PBEsol run on In2GaAs2Sb (Imm2), (100) surface, 8.6 Å film finished: specific surface energy = 0.54 J m⁻²
WC run on ScInN2 (C2/m), (010) surface, 6.4 Å film (remark: doubtful: it includes the strain energy of another functional's geometry) finished: specific surface energy = 2.22 J m⁻²
LDA run on SnGeTe2 (C2/m), (11-20) surface, 4.3 Å film finished: ionization energy = 4.50 eV
PBE run on SnSi5C6 (#156) finished: shear modulus (VRH average) = 155.5 GPa, E_VRH = 367.1 GPa, elastic modulus C11 = 417.9 GPa, elastic modulus C12 = 94.91 GPa
PBE+D3(BJ) run on Hf3SnSe2S6 (#12), 2D slab, 2 layers finished: vacuum work function = 6.20 eV
PET-MAD-S 1.6 (machine-learned potential) run on Ga4NAs2Sb (#25), Pb incorporated on the Ga sublattice (PbGa) (next to 2 N), 1 in 16 finished: substitution energy = -0.03 eV
PBEsol run on TiNb4AlC2 (P-6m2), Pb substituting for Al, 1 in 4 finished: mean dopant-site bond length (CN = 12) = 3.001 Å
PBEsol run on InGaAlAs3 (#156) finished: theoretical gap between the highest occupied and lowest unoccupied levels = 0.105 eV
PBEsol run on HfTiN2 (P-6m2), (11-20) surface, 4.5 Å film finished: specific surface energy = 2.90 J m⁻²
PBEsol run on PdNiSi4(11-20) surface (#166), 3.9 Å film finished: specific surface energy = 1.24 J m⁻²
MEAM (force field) run on hcp Fe (#194) finished: cell volume per atom = 11.8 A^3/atom [observed: Fe (Im-3m): volume 11.78 Å³/atom (298 K, diffraction)]
EAM (force field) run on fcc Ag(111) surface, 7.2 Å film finished: specific surface energy = 0.62 J m⁻² [observed: Ag (Fm-3m): mean surface energy 1.14 J/m² (crystal-vapor)]
PBE+D3(BJ) run on NbWS4 (P-6m2), Cl substituting for S (next to 3 W), 1 in 16 finished: lattice parameter along the a axis = 3.220 Å, length of lattice vector c = 11.87 Å, mean dopant-site bond length (CN = 3) = 2.482 Å, lattice volume change on a per-atom basis = -1.349 %
optB88-vdW run on MoReS4 (#51) (remark: doubtful: it includes the strain energy of another functional's geometry) finished: heat of formation = -0.74 eV atom⁻¹
r²SCAN run on Ta2NbSi6(001) surface (#21), 13.2 Å film finished: near-Fermi-level density of states (DOS, window half-width ≈ 0.2 eV) = 0.634 states/eV per atom
PET-OMat-S+D3(BJ) (machine-learned potential) run on SnGeSb4Se8 (#8) finished: min. optical phonon freq. at Γ (imag. as negative) = 34.63 1/cm
TPSS run on Ga2AlInO6 (#146), neutral Al on the In site (AlIn), 40-atom cell, from the pure elements (remark: doubtful: it includes the strain energy of another functional's geometry) finished: defect formation enthalpy ΔHf = -3.72 eV
PBE run on Ni3AgZn4 (#65) finished: near-Fermi-level density of states (DOS, window half-width ≈ 0.2 eV) = 0.383 states/eV per atom
PBEsol run on pyrite-type IrS2, Sb incorporated on the Ir sublattice (SbIr), 25% Sb finished: near-Fermi-level density of states (DOS, window half-width ≈ 0.4 eV) = 0.519 states/eV per atom
LDA run on C54 TiGe2(001) surface, 8.7 Å film finished: theoretical band gap = 0.00 eV [observed: bulk TiGe2 (Fddd): band gap 0 eV (metallic, no gap)]
PBEsol run on HfZrNb2O8 (#6), neutral O-site vacancy (VO) (next to 3 Nb and 1 Zr), 24-atom cell, from the pure elements finished: defect formation enthalpy ΔHf = 5.20 eV
PBEsol run on Ni2AuAlSb2 (#160) finished: lattice parameter along the a axis = 4.161 Å, length of lattice vector c = 21.04 Å, density = 9.238 g/cc, ⟨dNN⟩ = 2.535 Å, minimum nearest-neighbour distance = 2.462 Å
PBE run on As2Se3, neutral As-site vacancy (VAs) in a sheet, 30-atom cell finished: total spin moment ms of the cell = 1 Bohr magnetons, highest spin moment of any atom = 0.468 Bohr magnetons
PBE0 run on InGa2N3 (#156), neutral In-site vacancy (VIn) (site 2 of 2), 36-atom cell finished: total spin moment ms of the cell = 3 Bohr magnetons, highest spin moment of any atom = 0.542 Bohr magnetons
PBEsol run on Pb3S2Se (#71) finished: lattice parameter along the a axis = 4.218 Å, cell length b = 5.978 Å, length of lattice vector c = 12.66 Å
PBEsol run on NaGaTe2(101) surface (#140), 13.0 Å film finished: theoretical minimum vertical band gap = 0.918 eV
PBE run on HfZr2Ni3Al3 (Amm2) finished: near-Fermi-level density of states (DOS, window half-width ≈ 0.2 eV) = 0.465 states/eV per atom
r2SCAN+rVV10 run on MnAlO3 (#2), Sn incorporated on the Mn sublattice (SnMn), 1 in 6 finished: total spin moment ms of the cell = 5 Bohr magnetons, highest spin moment of any atom = 3.925 Bohr magnetons
WC run on L12 YIn3(111) surface, 10.5 Å film finished: theoretical band gap = 0.00 eV [observed: bulk YIn3 (Pm-3m): band gap 0 eV (a metal, no gap)]
PBE run on MoPt2Si3 (#26) finished: near-Fermi-level density of states (DOS, window half-width ≈ 0.4 eV) = 0.215 states/eV per atom
LDA run on β-tin-type InSb(100) surface (#119), 17.4 Å film finished: near-Fermi-level density of states (DOS, window half-width ≈ 0.2 eV) = 0.416 states/eV per atom
PBE run on β-AuSe(010) surface (#12), 3.7 Å film (remark: doubtful: it includes the strain energy of another functional's geometry) finished: specific surface energy = 0.74 J m⁻²